compound  symmetry  case  functional  remark  result  measured
orthorhombic barium titanate  -  -4.5% biaxial strain parallel to (010)  PBE  -  mean atomic volume 12.6 Å3/atom  unstrained BaTiO3 (Amm2): volume 12.87 Å³/atom (diffraction)
ordered Hf$_{0.75}$Zr$_{0.25}$O$_{2}$  No. 111  ε_[001] = -1%, uniaxial  LDA  doubtful  directionally averaged hole effective mass (harmonic mean) 1.562 m_0  -
copper antimony disulfide (CuSbS$_{2}$)  No. 160  2 GPa  PBEsol  -  calculated electronic band gap 0.00 eV  CuSbS2 (phase not stated) at ambient pressure: band gap 1.55 eV (300 K, indirect, optical absorption)
MgCd$_{2}$  No. 12  +2% (001) biaxial strain, out-of-plane dimension fixed  PBEsol  -  ⟨d$_{NN}$⟩ 3.048 Å; minimum first-shell distance around Cd 3.038 Å; longest Cd bond length in the first coordination shell 3.180 Å  -
Ba$_{2}$Hf$_{2}$Bi$_{3}$Br$_{3}$  No. 187  -  PBEsol  -  density of states within about 0.2 eV of the Fermi energy 0.392 states/eV per atom  -
Ba$_{3}$ZrTi$_{2}$O$_{9}$  No. 123  applied [100]–[001] shear of +4.5%  PBEsol  -  effective mass of electrons 0.63 m_0  -
gold(III) oxide (Au$_{2}$O$_{3}$)  No. 43  -  RPBE  -  E$_{form}$ 0.13 eV per atom  formation enthalpy -3 kcal/mol
ordered Ge$_{2.5}$Si$_{0.5}$N$_{4}$  No. 82  +1% biaxial strain parallel to (001)  r2SCAN  -  effective mass of electrons 0.26 m_0  -
cesium peroxide (CsO)  No. 71  4 GPa  PET-MAD-S 1.6 (machine-learned potential)  -  wavenumber of the lowest-lying optical phonon at the Brillouin zone centre (negative if imaginary) 84.91 cm^-1  -
Mg$_{3}$Co$_{5}$O$_{8}$  No. 6  -  PBEsol  not the ground state  E$_{form}$ -1.40 eV per atom  -
Ti$_{3}$Co$_{2}$Ni$_{2}$Si$_{5}$  No. 25  -  PBE  -  unit-cell parameter a 3.832 Å; b 3.898 Å; lattice parameter c 11.38 Å; mass per unit volume 5.072 g/cc; ⟨d$_{NN}$⟩ 2.372 Å; minimum first-shell distance around Ti 2.360 Å  -
FeNiO$_{4}$  -  2D slab  PBEsol  -  work function Φ 7.25 eV  -
K2NiF4-type rubidium tetrafluoromanganate(II)  -  -  PBEsol  doubtful  directionally averaged hole effective mass (harmonic mean) 7.424 m_0  -
CuAl2  I4/mmm  -  LDA  -  density of states within about 0.2 eV of the Fermi energy 0.345 states/eV per atom; average electron speed at the Fermi level 11.50 10⁵ m/s  -
Fe$_{3}$Ni$_{4}$  No. 12  -2% biaxial strain parallel to (100)  PBE  -  density of states within about 0.2 eV of the Fermi energy 0.959 states/eV per atom; spin polarization ratio near the Fermi energy -64.47 %; maximum local spin moment 2.633 Bohr magnetons; energy relative to the unstrained structure 8.514 meV atom⁻¹; average in-plane stress (tensile positive) -6.373 GPa  -
anatase titanium dioxide  No. 141  -  LDA+U  -  calculated electronic band gap 2.53 eV  band gap 3.2 eV (anatase, bulk value)
Cs2LiSbBr6  P4/mmm  -  revPBE+D3(BJ)  -  E$_{form}$ -1.50 eV per atom  -
Sn2Ge2STe3  Cm  -1% biaxial strain in the (010) plane  PBE  -  unit-cell parameter a 7.618 Å; b 4.297 Å; lattice parameter c 14.14 Å; mass per unit volume 5.845 g/cc; ⟨d$_{NN}$⟩ 2.821 Å; minimum first-shell distance around Sn 2.753 Å  -
Ca2AuAs  Fm-3m  -3% biaxial strain in the (110) plane  PBEsol  -  mean atomic volume 21.9 Å3/atom  -
TiSSe  No. 11  -  r2SCAN  doubtful: it includes the strain energy of another functional's geometry  E$_{form}$ -1.37 eV per atom  -
FePt$_{2}$Ni  No. 65  -  PBEsol  -  calculated electronic band gap 0.00 eV  -
CoCu$_{2}$Al  No. 160  -  EAM (force field)  -  G$_{Hill}$ 28.86 GPa; Hill-averaged Young's modulus 78.00 GPa; elastic stiffness c11 135.9 GPa; elastic stiffness c12 65.34 GPa; elastic stiffness c13 54.03 GPa; elastic stiffness c33 171.4 GPa  -
NaAuC$_{2}$N$_{2}$  No. 148  -  HSE06  -  calculated electronic band gap 2.23 eV  -
Ta$_{2}$F  No. 69  -  PBEsol  -  wavenumber of the lowest-lying optical phonon at the Brillouin zone centre (negative if imaginary) 80.42 cm^-1  -